Simulation summary

compound  symmetry  case  method  remark  theoretical minimum direct band gap [eV]  lab value
rhombohedral MgPb3S4  R-3m  -  DFT-HSE06  -  1.168  -
orthorhombic Bi2O2S  Pnnm  (100) surface plane, t_film = 3.8 Å  r²SCAN+rVV10  -  2.011  -
tetragonal Cs2CuAuCl2Br4  I4/mmm  (100) surface plane, t_film = 7.5 Å  DFT-PBEsol  -  1.280  -
trigonal InGaAsSb  P3m1  (11-20) surface plane, t_film = 8.6 Å  DFT-PBEsol  -  1.046  -
MoCoGa  F-43m  -  DFT-r2SCAN  doubtful: the gap is so narrow that the bands may be crossed or inverted  0.140  -
tetragonal InGa4As2Sb3  I-4m2  (100) surface plane, t_film = 6.4 Å  HISS  -  0.786  -
monoclinic SrY2F8  C2  (001) surface plane, t_film = 10.3 Å  DFT-r2SCAN  -  7.391  -
monoclinic Sn2GeS2Se4  C2/m  -  DFT (LDA)  -  0.325  -
monoclinic Hf3PtSe8  C2/m  sheet, 2-layer stack  HSE06+D3  -  1.248  -
rhombohedral SrTiSb2  R-3m  (11-20) surface plane, t_film = 8.2 Å  DFT-HSE06  -  0.531  -
tetragonal Mg2CdZn2Se5  I-4m2  (100) surface plane, t_film = 4.1 Å  DFT-PBEsol  -  2.255  -
orthorhombic YTaO4  Pmn2_1  -  DFT-HSE06  -  4.895  YTaO4 (C2/c): band gap 5.0 eV (transmittance)
rhombohedral ZnGaAsS  R3m  (11-20) surface plane, t_film = 9.8 Å  DFT-HSE06  -  2.373  -
monoclinic Pt2SSe3  P2_1/m  sheet, 2-layer stack  HSE06+D3(BJ)  -  1.459  -
RbNbCl6  R-3m  (11-20) surface, 19.2 Å film  DFT-r2SCAN  -  2.303  -
orthorhombic In2GaAs3  Cmc2_1  (100) surface plane, t_film = 8.2 Å  DFT-HSE06  -  1.783  -